Computed values

Within HSEsol, AlGa4AsP4 (space group R3m) is found to have a calculated smallest direct gap of 2.155 eV.
Cu5Cr (space group Cmmm) (using the CrRh5 cell parameters) was studied in PBEsol, where its mean distance to the nearest neighbour equals 2.625 Å and its mean distance from the Cu site to its 12 nearest neighbours equals 2.649 Å.
Within PBEsol, Na5H4Cl (space group Immm) (remark: without LO-TO splitting) is found to have a highest zone-center phonon frequency of 828 cm⁻¹.
InSc3S6 (space group R3) was studied in r2SCAN, where its formation energy equals -1.83 eV per atom.
Within optB86b-vdW, Sn2NbBa3O9 (space group P-3m1) (remark: doubtful: it includes the strain energy of another functional's geometry) is found to have a formation energy of -2.67 eV per atom.
Within r2SCAN, Mn3HgTe4 (space group Pm) (remark: not the ground state) is found to have a calculated band gap of 0.32 eV.
Within PBEsol on HSE06 bands with spin–orbit coupling, MgAs2 (space group I4122) is found to have an electron mobility at 300 K (mean over directions) of 836.7 cm²/(V s), an electron mobility at 300 K (in the basal plane) of 754.8 cm²/(V s), an electron mobility at 300 K (along c) of 1001 cm²/(V s), a hole mobility at 300 K (mean over directions) of 216.7 cm²/(V s), a hole mobility at 300 K (in the basal plane) of 159.8 cm²/(V s) and a hole mobility at 300 K (along c) of 330.7 cm²/(V s).
AlTiB4 (space group P6/mmm) ((1+1) SL) was studied in PBEsol, where its volume equals 8.4 Å³ per atom.
NbAu3SeTe3 (space group R3m) was studied in r2SCAN, where its formation energy equals -0.33 eV per atom.
Ti2CuAl5 (space group P4/mmm) was studied in PBEsol (remark: without LO-TO splitting), where its highest zone-center phonon frequency equals 352 cm⁻¹.
Mg4HgSTe4 (space group R3m) was studied in r²SCAN+D3(BJ), where its calculated band gap equals 1.10 eV.
Within r2SCAN, lithium scandium oxide (space group I-42d) is found to have a mean electron effective mass of 1.02 electron masses.
Within HSE06, wurtzite-stannite CdCu2SiS4 (pressure: 7.5 GPa) is found to have a calculated band gap of 2.64 eV. Experiment gives CdCu2SiS4 (wurtz-stannite, Pmn21) at ambient pressure a band gap of 2.45 eV (300 K, indirect).
wurtzite boron monophosphide (+2.25% biaxial strain parallel to (11-20)) was studied in LDA (remark: without LO-TO splitting), where its highest zone-center phonon frequency equals 797 cm⁻¹. Experimentally, unstrained BP (zinc blende, F-43m) has a highest zone-centre phonon of 794 cm⁻¹ (300 K, Raman scattering).
Within r²SCAN+D3(BJ), PNO2F6 (space group Cmmm) (pressure: 1 GPa) is found to have a volume of 11.1 Å³ per atom.
Within MACE-MPA-0 (machine-learned potential), Sn2Cs2PSb (space group P3m1) is found to have a shear modulus (Hill average) of 9.62 GPa, a Young's modulus (Hill average) of 24.86 GPa, an elastic constant C11 of 31.68 GPa, an elastic constant C12 of 12.22 GPa, an elastic constant C13 of 12.92 GPa and an elastic constant C33 of 41.06 GPa.
FeNaO3 (space group R-3c) (using the NaRuO3 cell parameters) was studied in HSE06 (remark: doubtful: the cell isn't fully relaxed), where its net magnetic moment equals 0.00 μB per atom.
Al5GaN5P (space group P3m1) (+2% biaxial strain parallel to (0001)) was studied in r2SCAN (remark: doubtful), where its energy relative to the unstrained cell equals 7.732 meV/atom.
Within HSE06, potassium ozonide (space group P21) (remark: doubtful: differences from other cells or methods may come from unequal k-meshes, smearings or other settings; without LO-TO splitting) is found to have a highest zone-center phonon frequency of 1143 cm⁻¹.
GaCuNaBO4 (space group I-4) (using the CuAgGaBO4 cell parameters) was studied in r2SCAN, where its lowest optical phonon at the zone centre (negative if imaginary) equals 51.73 cm⁻¹.
Within r2SCAN, SrBa2O3 (space group P-3m1) is found to have an elastic constant C13 of 54.59 GPa, an elastic constant C33 of 138.1 GPa, an elastic constant C44 of 45.66 GPa, a Poisson's ratio (Hill average) of 0.275, a longitudinal speed of sound in a polycrystal of 4.912 km/s and a transverse speed of sound in a polycrystal of 2.735 km/s.
Within PBEsol, MoHg3N4 (space group Pmn21) is found to have an elastic Debye temperature of 211.4 K and a hole mass (harmonic mean over directions) of 1.114 m_e.
Within HISS+SOC, TiGeSi (space group P4/mmm) (using the WGeSi cell parameters) is found to have a calculated band gap of 0.00 eV.
Within PBEsol, TaGe (space group Pnma) is found to have a calculated band gap of 0.00 eV.
Sr2CuZn (space group R3m) was studied in PET-OMat-S (machine-learned potential), where its volume equals 32.7 Å³ per atom.
Mo3N2 (space group R-3m) was studied in MS0, where its density of states within about 0.2 eV of the Fermi level equals 0.511 states/eV per atom.
GaIn2P3 (space group I-4m2) (-1.5% biaxial strain parallel to (001)) was studied in SCAN, where its calculated band gap equals 1.19 eV.
zirconium monogermanide (space group Cmcm) was studied in PET-OMat-S (machine-learned potential), where its lowest optical phonon at the zone centre (negative if imaginary) equals 103.8 cm⁻¹.
AlIn2Sc2N5 (space group C2/m) was studied in GAM, where its calculated smallest direct gap equals 1.638 eV.
Within PBEsol, Ni2CaSiAs (space group I4mm) is found to have a bulk modulus of 111 GPa.
Within PBEsol, AlInSb2 (space group I-42d) is found to have a calculated band gap of 0.55 eV.
Within LDA, GaFe5 (space group C2/m) (+1.6% strain applied along the [010] axis) is found to have a calculated band gap of 0.00 eV.